Calculated properties

formula; symmetry; functional; remark; highest-frequency Γ mode without LO–TO splitting [1/cm]; measured
SnCoTi4; No. 124; PET-OMat-S (machine-learned potential); without LO-TO splitting; 290; -
BiAu4Pd4; No. 139; PBEsol; without LO-TO splitting; 156; -
CdGeTeO6; No. 149; MACE-MPA-0 (machine-learned potential); without LO-TO splitting; 675; -
Fe2LaC2; No. 70; PET-OMat-S (machine-learned potential); without LO-TO splitting; 707; -
MoZnO4; No. 15; rVV10; without LO-TO splitting; 848; MoZnO4 (P2/c): highest zone-centre phonon = 878 cm⁻¹ (powder, FT-Raman)
Bi2O2Se; No. 15; SevenNet-l3i5+D3(BJ) (machine-learned potential); without LO-TO splitting; 457; -
Rh8Ti; No. 139; PET-OMAD-S (machine-learned potential); without LO-TO splitting; 254; -
ZnNb4Si; No. 124; PBEsol; without LO-TO splitting; 421; -
PdIrNb2Si2; No. 26; MACE-MPA-0 (machine-learned potential); without LO-TO splitting; 342; -
Zn4Au2Zr3; No. 12; PET-OMat-S (machine-learned potential); without LO-TO splitting; 203; -
CuFeHf2; No. 123; PET-OMat-S (machine-learned potential); without LO-TO splitting; 187; -
Ag2Pd3Pt; No. 11; PBEsol; without LO-TO splitting; 212; -